Simulation summary

PBEsol predicts that Gd2S3-type yttrium(III) oxide (+1.6% biaxial strain in the (001) plane) has an average volume per atom of 12.7 Å³ per atom. In the lab, unstrained Y2O3 (Ia-3) shows a volume of 14.90 Å³/atom (295 K, diffraction).
HSE06 predicts that Zr3Bi2Sb in Cmcm (-4.5% uniaxial strain along [010]) has an average volume per atom of 23.8 Å³ per atom.
HSE06 gives IrGe2 in Fm-3m an average volume per atom of 17.2 Å³ per atom.
HSE06+D3 gives C18F12 in C2/c (remark: doubtful: it relaxed to a cell whose proportions differ from the given one's by over 8%) an average volume per atom of 12.4 Å³ per atom.
EAM (force field) predicts that Co2Cu4AgTi in Pmm2 has an average volume per atom of 13.2 Å³ per atom.
SOGGA predicts that W3Ir in Pm-3n has an average volume per atom of 15.3 Å³ per atom.
r²SCAN gives PbRuO3 in Pnma (at 8 GPa) (remark: doubtful) an average volume per atom of 11.9 Å³ per atom.
PBEsol predicts that Ca3Bi3As2PS3 in Cm has an average volume per atom of 24.7 Å³ per atom.
MACE-MPA-0 (machine-learned potential) predicts that AgMnTiTe4 in Imma has an average volume per atom of 28.3 Å³ per atom.
MACE-MPA-0 (machine-learned potential) gives Ba3ZnP2O in P4/mmm (at 1.5 GPa) an average volume per atom of 29.8 Å³ per atom.
HSE06 gives W2RuPd2Si4 in P3m1 an average volume per atom of 16.2 Å³ per atom.
r²SCAN predicts that PbGe4SiN8 in I-4 (-0.8% uniaxial strain along [001]) has an average volume per atom of 11.9 Å³ per atom.